Simulation summary

We ran PBEsol+SOC on D022 Ga3Hf and found that its plasma energy ħω_p is 5.3 eV, its vF,rms is 0.85 ×10⁶ m/s, its ħω_ln is 15 meV, its ħω̄_2 is 17 meV, its electron-phonon coupling constant λ times mean square phonon energy is 77 meV² and its energy below which phonons contribute 50% of the EPC constant λ is 16 meV.

When CaLaPt2 in Amm2 is calculated with DFT (r2SCAN), the plasma energy ħω_p along a is 4.3 eV, the ħω_p,b is 4.2 eV and the plasma energy along the c axis is 3.6 eV.

We ran DFT (r2SCAN) on MoSi2-type Ti2Zn in I4/mmm and found that its plasma energy ħω_p is 3.9 eV, its vF,rms is 0.32 ×10⁶ m/s, its DOS at EF summed over both spin channels is 0.92 per eV per atom, its total e–ph coupling constant is 0.61, its electron–phonon transport coupling constant λtr is 0.62 and its median phonon energy weighted by α_tr²F(ω)/ω is 20 meV.

We ran DFT (r2SCAN) on Pd5Si2 in C2/c and found that its plasma energy ħω_p is 3.9 eV, its vF,rms is 0.52 ×10⁶ m/s, its DOS at EF summed over both spin channels is 0.31 per eV per atom, its total e–ph coupling constant is 0.38, its electron–phonon transport coupling constant λtr is 0.37 and its median phonon energy weighted by α_tr²F(ω)/ω is 9.1 meV.

We ran DFT (r2SCAN) on CaBe2Ge2-type As2LaNi2 and found that its plasma energy ħω_p along a is 4.0 eV and its plasma energy along the c axis is 2.8 eV.

We ran DFT (r2SCAN) on Cu4Si4Y3 in Immm and found that its plasma energy ħω_p is 3.1 eV, its vF,rms is 0.57 ×10⁶ m/s, its DOS at EF summed over both spin channels is 0.19 per eV per atom, its total e–ph coupling constant is 0.17, its electron–phonon transport coupling constant λtr is 0.18 and its median phonon energy weighted by α_tr²F(ω)/ω is 19 meV.

When C2InSnZr4 in P-6m2 is calculated with DFT (r2SCAN), the plasma energy ħω_p is 3.9 eV, the vF,rms is 0.58 ×10⁶ m/s, the ħω_ln is 20 meV, the ħω̄_2 is 30 meV, the electron-phonon coupling constant λ times mean square phonon energy is 260 meV² and the energy below which phonons contribute 50% of the EPC constant λ is 20 meV.

We ran DFT (r2SCAN) on hexagonal B2Nb and found that its plasma energy ħω_p is 8.7 eV, its vF,rms is 0.89 ×10⁶ m/s, its ħω_ln is 30 meV, its ħω̄_2 is 44 meV, its electron-phonon coupling constant λ times mean square phonon energy is 1500 meV² and its energy below which phonons contribute 50% of the EPC constant λ is 25 meV.

When Mg12Nd in I4/mmm is calculated with DFT (r2SCAN), the plasma energy ħω_p along a is 3.6 eV and the plasma energy along the c axis is 5.5 eV.

When NiSi in Pmmn is calculated with DFT (r2SCAN), the plasma energy ħω_p is 5.1 eV, the vF,rms is 0.67 ×10⁶ m/s, the ħω_ln is 22 meV, the ħω̄_2 is 29 meV, the electron-phonon coupling constant λ times mean square phonon energy is 170 meV² and the energy below which phonons contribute 50% of the EPC constant λ is 22 meV. Experimentally, NiSi (Pnma) has a plasma energy of 3.8 eV (Drude fit to optical constants).

We ran DFT (r2SCAN) on C15 Cr2Ta and found that its plasma energy ħω_p is 4.2 eV, its vF,rms is 0.32 ×10⁶ m/s, its ħω_ln is 21 meV, its ħω̄_2 is 26 meV, its electron-phonon coupling constant λ times mean square phonon energy is 500 meV² and its energy below which phonons contribute 50% of the EPC constant λ is 22 meV.

We ran PBEsol+SOC on AlC2Hf4S in P-6m2 and found that its plasma energy ħω_p along a is 3.5 eV and its plasma energy along the c axis is 2.4 eV.

We ran PBEsol+SOC on TiW7 in P4/mmm and found that its plasma energy ħω_p along a is 5.8 eV and its plasma energy along the c axis is 6.1 eV.

When Al3Cu2 in P-3m1 is calculated with DFT (r2SCAN), the plasma energy ħω_p is 6.2 eV, the vF,rms is 1.06 ×10⁶ m/s, the ħω_ln is 22 meV, the ħω̄_2 is 28 meV, the electron-phonon coupling constant λ times mean square phonon energy is 170 meV² and the energy below which phonons contribute 50% of the EPC constant λ is 23 meV.

When Al3RhSc3Si2 in P-62m is calculated with DFT (r2SCAN), the plasma energy ħω_p is 2.8 eV, the vF,rms is 0.41 ×10⁶ m/s, the DOS at EF summed over both spin channels is 0.30 per eV per atom, the total e–ph coupling constant is 0.29, the electron–phonon transport coupling constant λtr is 0.31 and the median phonon energy weighted by α_tr²F(ω)/ω is 23 meV.

We ran PBEsol+SOC on C4Ta3Ti in Pm-3m and found that its plasma energy ħω_p is 7.1 eV, its vF,rms is 0.82 ×10⁶ m/s, its ħω_ln is 29 meV, its ħω̄_2 is 45 meV, its electron-phonon coupling constant λ times mean square phonon energy is 1300 meV² and its energy below which phonons contribute 50% of the EPC constant λ is 21 meV.

When Ga2Ta3 in P4/mbm is calculated with PBEsol+SOC, the plasma energy ħω_p along a is 2.9 eV and the plasma energy along the c axis is 4.7 eV.

When PV2 in Pnma is calculated with DFT (r2SCAN), the plasma energy ħω_p along a is 4.0 eV, the ħω_p,b is 3.5 eV and the plasma energy along the c axis is 3.5 eV.

When B3Fe5 in I4/mcm is calculated with DFT-PBEsol, the ωp for majority-spin electrons is 2.3 eV, the majority-spin density of states at the Fermi level is 0.28 per eV per atom, the e–ph coupling parameter λ_maj of majority-spin electrons is 0.36, the majority-spin transport electron-phonon coupling constant is 0.38, the ωp for minority-spin electrons is 2.8 eV and the minority-spin density of states at the Fermi level is 0.58 per eV per atom.

When Cu2KSe2 in I4/mmm is calculated with DFT (r2SCAN), the plasma energy ħω_p along a is 3.1 eV and the plasma energy along the c axis is 1.2 eV.

We ran DFT-PBEsol on As2Co2La in I4/mmm and found that its ωp for majority-spin electrons is 3.1 eV, its majority-spin density of states at the Fermi level is 0.27 per eV per atom, its e–ph coupling parameter λ_maj of majority-spin electrons is 0.45, its majority-spin transport electron-phonon coupling constant is 0.42, its ωp for minority-spin electrons is 2.2 eV and its minority-spin density of states at the Fermi level is 0.27 per eV per atom.

When CSnZr2 MAX phase in P63/mmc is calculated with DFT (r2SCAN), the plasma energy ħω_p is 4.9 eV, the vF,rms is 0.69 ×10⁶ m/s, the DOS at EF summed over both spin channels is 0.36 per eV per atom, the total e–ph coupling constant is 0.35, the electron–phonon transport coupling constant λtr is 0.40 and the median phonon energy weighted by α_tr²F(ω)/ω is 18 meV.

We ran DFT (r2SCAN) on Sc3Cu4Si4 in Immm and found that its plasma energy ħω_p along a is 3.8 eV, its ħω_p,b is 3.2 eV and its plasma energy along the c axis is 2.4 eV.

We ran DFT (r2SCAN) on AgBa4RhZn2 in P-6m2 and found that its plasma energy ħω_p is 2.3 eV, its vF,rms is 0.38 ×10⁶ m/s, its ħω_ln is 7.0 meV, its ħω̄_2 is 9.1 meV, its electron-phonon coupling constant λ times mean square phonon energy is 22 meV² and its energy below which phonons contribute 50% of the EPC constant λ is 7.3 meV.